{"compound": "Cu2ScGaO4", "space_group": "P-3m1", "method": "MACE-MPA-0 (machine-learned potential)", "c44 [GPa]": 25.56, "VRH Poisson's ratio": 0.344, "v_L (polycrystal) [km/s]": 6.119, "speed of sound (shear waves, polycrystal) [km/s]": 2.984, "Debye temperature from elastic constants [K]": 431.0}
{"compound": "PbSnSSe", "space_group": "R3m, no. 160", "method": "PBEsol", "c44 [GPa]": 50.68, "VRH Poisson's ratio": 0.263, "v_L (polycrystal) [km/s]": 3.784, "speed of sound (shear waves, polycrystal) [km/s]": 2.146, "Debye temperature from elastic constants [K]": 239.9}
{"compound": "α-MgH2", "space_group": "P42/mnm, no. 136", "method": "PET-MAD-S 1.6 (machine-learned potential)", "c44 [GPa]": 39.63, "VRH Poisson's ratio": 0.221, "v_L (polycrystal) [km/s]": 8.221, "speed of sound (shear waves, polycrystal) [km/s]": 4.920, "Debye temperature from elastic constants [K]": 752.5}
{"compound": "ZrN", "space_group": "Fm-3m", "system": "on the lattice of TiN", "method": "AM05", "c44 [GPa]": 126.2}
{"compound": "ScNaInHg", "space_group": "P4/nmm", "method": "PET-OMat-S (machine-learned potential)", "c44 [GPa]": 35.41, "VRH Poisson's ratio": 0.298, "v_L (polycrystal) [km/s]": 3.280, "speed of sound (shear waves, polycrystal) [km/s]": 1.760, "Debye temperature from elastic constants [K]": 204.9}
{"compound": "NbP", "space_group": "I41md, no. 109", "method": "WC", "c44 [GPa]": 110.7, "VRH Poisson's ratio": 0.262, "v_L (polycrystal) [km/s]": 7.334, "speed of sound (shear waves, polycrystal) [km/s]": 4.167, "Debye temperature from elastic constants [K]": 551.8, "measured": "C44 109 GPa (tetragonal non-centrosymmetric, single crystal, 77 K, ultrasound pulse-echo)"}
{"compound": "Ta2Nb3P5", "space_group": "R-3m", "method": "PET-MAD-S 1.6 (machine-learned potential)", "c44 [GPa]": 75.20, "VRH Poisson's ratio": 0.337, "v_L (polycrystal) [km/s]": 5.333, "speed of sound (shear waves, polycrystal) [km/s]": 2.647, "Debye temperature from elastic constants [K]": 348.0}
{"compound": "CsLiS", "space_group": "P63/mmc, no. 194", "method": "PET-OMAD-S+D3(BJ) (machine-learned potential)", "c44 [GPa]": 18.49, "VRH Poisson's ratio": 0.225, "v_L (polycrystal) [km/s]": 3.717, "speed of sound (shear waves, polycrystal) [km/s]": 2.214, "Debye temperature from elastic constants [K]": 249.5}
{"compound": "Cu2TlInSe4", "space_group": "I-4, no. 82", "method": "PET-OMAD-S (machine-learned potential)", "c44 [GPa]": 28.20, "VRH Poisson's ratio": 0.352, "v_L (polycrystal) [km/s]": 3.581, "speed of sound (shear waves, polycrystal) [km/s]": 1.712, "Debye temperature from elastic constants [K]": 197.2}
{"compound": "SmLa", "space_group": "P4/mmm", "method": "SevenNet-0 (machine-learned potential)", "c44 [GPa]": 3.64, "VRH Poisson's ratio": 0.434, "v_L (polycrystal) [km/s]": 2.290, "speed of sound (shear waves, polycrystal) [km/s]": 0.779, "Debye temperature from elastic constants [K]": 80.21}
{"compound": "Sn2TiS3Se3", "space_group": "P3m1", "method": "MACE-MPA-0+D3(BJ) (machine-learned potential)", "c44 [GPa]": 9.60}
{"compound": "Hf2NbMoC4", "space_group": "R3m, no. 160", "method": "PET-OMat-S (machine-learned potential)", "c44 [GPa]": 199.6, "VRH Poisson's ratio": 0.231, "v_L (polycrystal) [km/s]": 6.879, "speed of sound (shear waves, polycrystal) [km/s]": 4.068, "Debye temperature from elastic constants [K]": 591.6}
{"compound": "ordered W0.25Mo0.75", "space_group": "P4/mmm, no. 123", "method": "EAM (force field)", "c44 [GPa]": 123.5, "VRH Poisson's ratio": 0.306, "v_L (polycrystal) [km/s]": 6.157, "speed of sound (shear waves, polycrystal) [km/s]": 3.258, "Debye temperature from elastic constants [K]": 432.4}
{"compound": "In2GaN3", "space_group": "I-4m2, no. 119", "method": "GFN1-xTB (tight binding)", "c44 [GPa]": 43.85, "VRH Poisson's ratio": 0.312, "estimated Vickers hardness (empirical correlation) [GPa]": 5.441, "v_L (polycrystal) [km/s]": 4.672, "speed of sound (shear waves, polycrystal) [km/s]": 2.441, "Debye temperature from elastic constants [K]": 325.2}
{"compound": "Pd", "method": "PBE", "c44 [GPa]": 63.23, "measured": "C44 71 GPa (single crystal)"}
{"compound": "rock salt InP", "method": "r2SCAN", "c44 [GPa]": 34.55, "VRH Poisson's ratio": 0.286, "v_L (polycrystal) [km/s]": 4.935, "speed of sound (shear waves, polycrystal) [km/s]": 2.704, "Debye temperature from elastic constants [K]": 326.7, "measured": "InP (F-43m): Poisson's ratio 0.36, longitudinal speed of sound 5.13 km/s; InP (zincblende, F-43m): transverse speed of sound 3.1 km/s (300 K), Debye temperature 321 K (0 K)"}